Calculated properties

| formula | space group | case | functional | remark | result | experiment |
|---|---|---|---|---|---|---|
| ordered SnMoS0.5Se3.5 | P3m1, #156 | in the unit cell of Ti2Mo2SSe7 | rev-vdW-DF2 | - | density of states within about 0.4 eV of the Fermi level 0.349 states/eV per atom | - |
| ordered In0.2Ga0.2Al0.6N | R3m, #160 | - | PET-OMAD-S (machine-learned potential) | - | elastic constant C44 78.00 GPa; Poisson's ratio (Hill average) 0.277; Vickers hardness (empirical estimate) 13.87 GPa; longitudinal speed of sound in a polycrystal 7.882 km/s; transverse speed of sound in a polycrystal 4.375 km/s; elastic Debye temperature 640.7 K | - |
| Ba-Lu-Pd-Ga compound BaLuPd2Ga2 | P-3m1, #164 | - | DFT-HSE06 | - | volume 23.2 Å³ per atom | - |
| Cd3HgS3Te | Pmm2 | - | DFT-r2SCAN | doubtful | hole mass (harmonic mean over directions) 0.212 m_e | - |
| V4Nb | R-3m | at 12 GPa | PET-OMAD-S (machine-learned potential) | - | volume 13.0 Å³ per atom | - |
| HfAuIn | Cmcm | - | DFT (LDA) | doubtful: it includes the strain energy of another functional's geometry | energy relative to the F-43m structure 120.6 meV/atom | - |
| BaTl2S2Se2 | Cccm, #66 | - | rMGGAC | - | electron effective mass 0.46 electron masses | - |
| ordered LiAl0.5Ga0.5I4 | C2, #5 | -1.5% uniaxial deformation along [001] | DFT-r2SCAN | - | lowest optical phonon at the zone centre (negative if imaginary) 23.96 cm⁻¹; mean electronic relative permittivity 3.362; long-wavelength refractive index (mean over directions) 1.834 | - |
| LiVOsSn | F-43m | - | SCAN | - | volume 14.5 Å³ per atom | - |
| yttrium lutetium indium fluoride (YLuInF7) | Amm2, #38 | in the unit cell of LuScInF7 | BEEF-vdW | - | theoretical smallest direct gap 4.446 eV | - |
| Ti-Rh-Pd-Ag compound TiRhPdAg | Pmmm, #47 | - | DFT-HSE06 | - | density of states within about 0.2 eV of the Fermi level 0.179 states/eV per atom; mean Fermi velocity 4.375 10⁵ m/s; shear modulus (Hill average) 87.66 GPa; Young's modulus (Hill average) 227.6 GPa; Poisson's ratio (Hill average) 0.298; longitudinal speed of sound in a polycrystal 5.479 km/s | - |
| GeHfO4 | Cmmm, #65 | - | DFT-PBEsol | - | transverse speed of sound in a polycrystal 3.824 km/s; elastic Debye temperature 570.0 K | - |
| Na2LiTaS4 | P-42m | - | r2SCAN+rVV10 | - | formation energy -1.30 eV per atom | - |
| ordered Pb2HgSe2Te0.5S0.5 | Cm, #8 | in the unit cell of Cd4Hg2Se4TeS | AM05 | doubtful: the gap is so narrow that the bands may be crossed or inverted | theoretical smallest direct gap 0.407 eV | - |
| Zn4SSe3 | Cm | -1.5% biaxial strain in the (001) plane | DFT-PBEsol | - | volume 21.2 Å³ per atom | - |
| ceria (CeO2) | - | - | M05 | - | theoretical smallest direct gap 4.551 eV | smallest direct gap = 3.27 eV (cubic fluorite, powder, UV-vis absorption) |
| Sc-Nb-Mn compound ScNb2Mn3 | P4/mmm, #123 | pressure: 8 GPa | DFT-r2SCAN | doubtful: the cells may be in different spin or electronic states, so their differences needn't come from the stated change | volume 14.2 Å³ per atom | - |
| 4H-Cu | - | - | DFT-PBEsol | doubtful | mean Fermi velocity 9.795 10⁵ m/s | - |
| hcp Al | P63/mmc | - | WC | - | volume 16.3 Å³ per atom | Al (Fm-3m): volume = 16.60 Å³/atom (diffraction) |
| Cd2Pb2S3Te | R3m | - | PET-OMAD-S+D3(BJ) (machine-learned potential) | without LO-TO splitting | highest zone-center phonon 283 cm⁻¹ | - |
| Ta2VN3 | P63/mmc | - | DFT (LDA) | - | density of states within about 0.4 eV of the Fermi level 0.369 states/eV per atom | - |
| mercury gallium bromide (HgGaBr4) | P-1, #2 | pressure: 1.5 GPa | HSE06+D3(BJ) | without LO-TO splitting | highest zone-center phonon 305 cm⁻¹ | - |
| vanadium silicide (VSi2) | Cmcm, #63 | - | DFT-HSE06 | - | density of states within about 0.2 eV of the Fermi level 0.290 states/eV per atom | - |
| gold gallium selenide (AuGaSe2) | R-3m, #166 | in the unit cell of AuAlSe2 | optB88-vdW | - | density of states within about 0.2 eV of the Fermi level 0.070 states/eV per atom | - |
| Mg-Cd-Sc-In compound Mg2CdSc6In3 | C2/m, #12 | +1.2% (100) biaxial strain | HISS | - | volume 22.7 Å³ per atom | - |
| Na2CdSiS2Se2 | Fmm2, #42 | - | DFT-HSE06 | - | theoretical band gap 2.20 eV | - |
| Li3PS4 | P-43m, #215 | - | DFT-HSE06 | - | theoretical band gap 4.30 eV | - |
| KHgF | P4/nmm | - | B3PW91 | - | theoretical smallest direct gap 2.751 eV | - |
| Pb2Hg2SeTe3 | R-3m | on the lattice of Pb2Sn2SeTe3 | DFT-HSE06 | - | theoretical band gap 0.00 eV | - |
| ordered CdS0.5Se0.5 | I41/amd, #141 | under biaxial strain of +1.5% in the (001) plane, other dimensions fixed | DFT-PBEsol | - | lowest optical phonon at the zone centre (negative if imaginary) 42.47 cm⁻¹ | - |
| Cd-Pt-Ni-Pb compound CdPtNiPb | F-43m, #216 | - | DFT (LDA) | without LO-TO splitting | highest zone-center phonon 146 cm⁻¹ | - |
| Na2TeO4 | I-42m, #121 | - | DFT (LDA) | - | bulk modulus 25 GPa | - |